First-principles data

CsCl-type RhIn [Pm-3m, No. 221]
functional: PBEsol
lattice constant a: 3.190 Å
density: 11.13 g/cm³
mean distance to the nearest neighbour: 2.763 Å
measured: a = 3.2 Å (CsCl type (B2))

Li4NiPdAs4 [C2/m, No. 12], -0.5% (001) biaxial strain
functional: PBEsol
lattice constant a: 12.52 Å
lattice constant b: 5.338 Å
lattice constant c: 5.063 Å
density: 4.836 g/cm³
mean distance to the nearest neighbour: 2.510 Å
shortest distance from Ni to its first shell of neighbours: 2.367 Å

LaInO3 [R-3c, No. 167], -1% [0001] uniaxial strain
functional: PBEsol
lattice constant a: 5.895 Å
lattice constant c: 13.80 Å
density: 7.237 g/cm³
mean distance to the nearest neighbour: 2.182 Å
shortest distance from O to its first shell of neighbours: 2.148 Å
longest distance from O to its first shell of neighbours: 2.320 Å

Co3NiFe4 [Im-3m, No. 229]
functional: PBE
lattice constant a: 5.691 Å
density: 8.268 g/cm³
mean distance to the nearest neighbour: 2.464 Å

YScAl4N6 [Cm, No. 8], -0.75% (001) biaxial strain
functional: r2SCAN
lattice constant a: 15.55 Å
lattice constant b: 2.991 Å
lattice constant c: 5.479 Å
density: 4.470 g/cm³
mean distance to the nearest neighbour: 2.033 Å
shortest distance from Sc to its first shell of neighbours: 2.123 Å

Ti2CrFeO6 [P1, No. 1]
functional: PBE+U
lattice constant a: 5.100 Å
lattice constant b: 5.149 Å
lattice constant c: 5.522 Å

AgCrS2 [R3m], -1% biaxial strain in the (0001) plane
functional: PBEsol
lattice constant a: 3.441 Å
lattice constant c: 20.16 Å
density: 5.399 g/cm³
mean distance to the nearest neighbour: 2.368 Å
shortest distance from Cr to its first shell of neighbours: 2.345 Å
longest distance from Cr to its first shell of neighbours: 2.397 Å
measured: unstrained AgCrS2 (R3m): a = 3.488, c = 20.414 Å (4 K, diffraction)

CsCoSn3O8 [Cm, No. 8]
functional: PBE+U
lattice constant a: 14.93 Å
lattice constant b: 3.253 Å
lattice constant c: 10.59 Å
β of the conventional cell: 134.7 °